DFT results

1. LuWO4 (P2/c, no. 13), +1.6% biaxial strain in the (010) plane: r2SCAN+D3(BJ) volume 11.8 Å³/atom
2. BaNb2O6 (C2/m, no. 12): r²SCAN volume 15.7 Å³/atom [lab value: BaNb2O6 (P21/c): volume = 13.86 Å³/atom (diffraction)]
3. Ca2MgTeO6 (C2/m, no. 12): PBEsol volume 11.7 Å³/atom
4. CuGeSiP3 (Cm, no. 8): r²SCAN volume 18.5 Å³/atom
5. YNbO4 (Cmc21, no. 36): r2SCAN+rVV10 volume 12.9 Å³/atom [lab value: YNbO4 (C2/c): volume = 12.22 Å³/atom (diffraction)]
6. CoPS (Pmn21, no. 31): r²SCAN volume 13.5 Å³/atom
7. MnRe3Ga4Si4 (I4mm), +3% uniaxial strain along [110]: PBEsol volume 13.4 Å³/atom
8. HfZrLi2 (P4mm): MACE-MPA-0 (machine-learned potential) volume 21.3 Å³/atom
9. W2RuNi (Pmm2), +1% uniaxial strain along [001]: r2SCAN-L volume 14.3 Å³/atom
10. alpha-cristobalite AlPO4: PET-OMAD-S (machine-learned potential) volume 15.4 Å³/atom [lab value: AlPO4 (P3121): volume = 12.86 Å³/atom (diffraction)]
11. TaHfRu6 (P4/mmm, no. 123): PET-OMAD-S (machine-learned potential) volume 14.6 Å³/atom
12. ordered Ga2Te1.5Se1.5 (P1, no. 1), at 2 GPa: HSE06 volume 27.3 Å³/atom
13. W2Mo2Te5Se3 (Pm): rVV10 volume 24.9 Å³/atom
14. Mg2TiO4 (C2/m, no. 12): PBEsol+U volume 11.9 Å³/atom
15. TaNbCo6Al4 (I4/mmm), -1.5% biaxial strain in the (001) plane: HSEsol volume 11.5 Å³/atom
16. TaAl3 (Pm-3m): HSE12 volume 15.6 Å³/atom [lab value: TaAl3 (I4/mmm): volume = 15.75 Å³/atom (293 K, diffraction)]